[r2SCAN] MgBe3O4 (space group Cm) (remark: doubtful: it includes the strain energy of another functional's geometry): formation energy per atom = -2.9 eV per atom
[PBE] KCuNb₂O₆ (space group No. 155): formation energy per atom = -2.1 eV per atom
[MACE-MPA-0 (machine-learned potential)] TiNbN₂ (space group No. 187): formation energy per atom = -1.3 eV per atom
[PBEsol] gamma-TiCu (remark: doubtful: it includes the strain energy of another functional's geometry): formation energy per atom = -0.1 eV per atom; vs experiment: formation enthalpy = -22.2 kJ/mol (powder, calorimetry)
[PET-MAD-S 1.6 (machine-learned potential)] ordered Sn₀.₅Ge₀.₅Se₀.₅Te₀.₅ (space group No. 160): formation energy per atom = -0.2 eV per atom
[PBEsol] ordered Mg₀.₅Zn₀.₅Ga₂O₄ (space group No. 216): formation energy per atom = -2.1 eV per atom
[PBEsol] wurtzite zinc oxide: formation energy per atom = -1.5 eV per atom; vs experiment: formation enthalpy = -348.28 kJ/mol (zincite, 298 K)
[SevenNet-0 (machine-learned potential)] Hf₃VSi₄Ge₄ (space group No. 21): formation energy per atom = -0.4 eV per atom
[PBEsol] Cs₃Mg₃BrCl₈ (space group No. 8): formation energy per atom = -2.0 eV per atom
[PET-OMat-S (machine-learned potential)] Mn₂VSbTe₅ (space group No. 156), ultrathin sheet, 1 layer thick (remark: doubtful: it includes the strain energy of another functional's geometry): formation energy per atom = -0.1 eV per atom
[r²SCAN+rVV10] GeBiSbTe₄ (space group No. 160), ultrathin sheet, 1 layer thick: formation energy per atom = -0.1 eV per atom
[PET-MAD-S 1.6 (machine-learned potential)] PbCd₂Zn₃Se₆ (space group No. 8): formation energy per atom = -0.7 eV per atom